calcium pyrophosphate (space group #12)
functional: PBEsol
volume: 13 Å³/atom
lab value: Ca2P2O7 (P41): volume = 12.27 Å³/atom (diffraction)

CuRuO3 (space group #47)
functional: MACE-MPA-0 (machine-learned potential)
volume: 11 Å³/atom

TiPdNiGa (space group F-43m)
functional: MACE-MPA-0 (machine-learned potential)
volume: 14 Å³/atom

Bi2BeCs4 (space group #166)
functional: r2SCAN
volume: 53 Å³/atom

B7NAs6 (space group #119)
functional: HSE06
volume: 12 Å³/atom

CuSrO2 (space group #63), -3% biaxial strain in the (010) plane
functional: PBEsol
volume: 13 Å³/atom

GaPd2LaMg (space group #119)
functional: PBEsol
volume: 20 Å³/atom

TiGeO4 (space group #13)
functional: rigid-ion Morse (force field)
volume: 10 Å³/atom

Zn3MgS3Se (space group #38), -2% biaxial strain in the (001) plane
functional: r2SCAN
volume: 21 Å³/atom

GeSe2O8 (space group #12)
functional: rVV10
volume: 14 Å³/atom

magnetite (iron(II,III) oxide), +1.5% uniaxial strain along [001]
functional: HSE06
volume: 11 Å³/atom
lab value: unstrained Fe3O4 (Fd-3m): volume = 10.56 Å³/atom (diffraction)

Zr2HfSe3Te3 (space group #156), at 4.5 GPa
functional: r²SCAN+D3(BJ)
volume: 25 Å³/atom